Computed values

- BGO (Bi4Ge3O12): HSE06+D3 calculated band gap 5.03 eV; vs observed: band gap = 4.1 eV (eulytite, 298 K, approximate)
- CaC2-type LuC2 in I4/mmm: OFR2 volume 12.5 Å³/atom
- pyrite-type RhSe2: AM05 formation energy -0.43 eV/atom
- K2AgVS4 in #70, cell and ions relaxed in r2SCAN+rVV10: B3LYP calculated least direct gap 2.77 eV
- stannite Cu2CoSnS4: rev-vdW-DF2 spin moment of Co 1.86 μB
- pyrite-type NiS2 in #205: r2SCAN+rVV10 (remark: in its own antiferromagnetic order) net magnetic moment 0.00 μB/atom
- alpha-SnSe in #62: revPBE bulk modulus 14 GPa; vs observed: bulk modulus = 31.1 GPa (alpha-SnSe, GeS type, orthorhombic Pnma, synchrotron powder XRD in DAC)
- Na5Al3F14 in P4/mnc: r2SCAN formation energy -3.51 eV/atom; vs observed: formation enthalpy = -7581.4 kJ/mol (chiolite, single crystal, 298.15 K, solid-electrolyte emf)
- zircon-type YCrO4: PBE isotropic shear modulus 45.3 GPa, isotropic Young's modulus 121 GPa, isotropic Poisson's ratio 0.337, elastic constant C11 205 GPa, elastic constant C12 53.4 GPa, elastic constant C13 84.4 GPa
- CoBr2 in P-3m1: PBE volume 28.6 Å³/atom
- CsPbI2Br in #62: AM05 calculated least direct gap 1.78 eV
- weissbergite (TlSbS2) in P-1: HSEsol formation energy -0.35 eV/atom
- hexagonal GaS: r2SCAN+D3 electronic permittivity 5.85; vs observed: electronic permittivity = 6.7 (hexagonal, in the basal plane)
- GdFeO3 in Pnma: RPBE formation energy -2.23 eV/atom; vs observed: formation enthalpy = -1370 kJ/mol (compiled experimental thermochemistry)
- K2CuGa3Se6 in C2/c: vdW-DF3-opt2 formation energy -0.79 eV/atom
- GdRh2 in #227: PET-OMATPES (a learned potential that was trained on r2SCAN), at its own relaxed structure and not DFT's volume 17.8 Å³/atom
- fluorite-type SrCl2 in Fm-3m: PBE (remark: of the electrons alone, at long wavelengths) refractive index 1.70, birefringence 0.000; vs observed: refractive index = 1.65 (at 589 nm)
- PbTaSe2 in #187: LAK formation energy -0.71 eV/atom
- Re2C in #194: LDA elastic constant C33 1022 GPa, elastic constant C44 278 GPa, elastic constant C66 271 GPa
- cubic Ag3PO4, geometry: r2SCAN: mBJ calculated band gap 2.08 eV
- sursassite Mn2Al3Si3O11(OH)3: r2SCAN+U spin moment of Mn 4.28 μB
- Zr2InC MAX phase: r2SCANh bulk modulus 130 GPa; vs observed: bulk modulus = 127 GPa (211 MAX phase, hexagonal, powder, high-pressure XRD in DAC)
- MnP-type CrAs: LDA isotropic shear modulus 105 GPa, isotropic Young's modulus 262 GPa, isotropic Poisson's ratio 0.249, elastic constant C11 311 GPa, elastic constant C12 139 GPa, elastic constant C13 139 GPa
- rhodochrosite (MnCO3) in #167: BLYP lattice constant a 4.849 Å, lattice constant c 16.058 Å; vs observed: a = 4.777, c = 15.664 Å (calcite type (rhodochrosite), 299 K, X-ray diffraction)
- chalcopyrite AgGaS2 in I-42d: PBE0 highest phonon at Γ with LO-TO splitting 397 cm⁻¹
- stannite Cu2ZnSnSe4: LAK (remark: without LO-TO splitting) highest zone-center phonon frequency 223 cm-1; vs observed: Cu2ZnSnSe4 (I-4): highest zone-centre phonon = 236 cm⁻¹ (powder, Raman)
- zinc-blende InP in F-43m: r2SCAN+rVV10, Reuss's bound at 300 K bulk modulus 69 GPa; vs observed: bulk modulus = 72.5 GPa
- MoI2 in #64: B3LYP (remark: it relaxed far from the starting structure) calculated band gap 2.85 eV
- NaAsSe2 in Pbca: HSE06 calculated least direct gap 1.82 eV; vs observed: NaAsSe2 (Pc): band gap = 1.75 eV (powder, optical absorption edge)
- ZrW2O8 in #198: SCAN bulk modulus 100 GPa; vs observed: bulk modulus = 75.5 GPa (alpha, cubic, single crystal, 300 K, pulse-echo ultrasound)
- alpha-CuN3, geometry: r2SCAN: PBEsol (remark: on the structure from r²SCAN, of the electrons alone, at long wavelengths) refractive index 2.45, birefringence 1.01
- InSb2Se4Br in #12, cell and ions relaxed in r2SCAN+rVV10: G0W0 and the Wannier-Mott model, for the lowest exciton, which may be dark or indirect (remark: estimated for the indirect exciton, with the direct one at 1.76 eV, and with the binding by the Wannier–Mott model) calculated optical gap 1.67 eV; vs observed: band gap = 1.35 eV (UV-vis diffuse reflectance)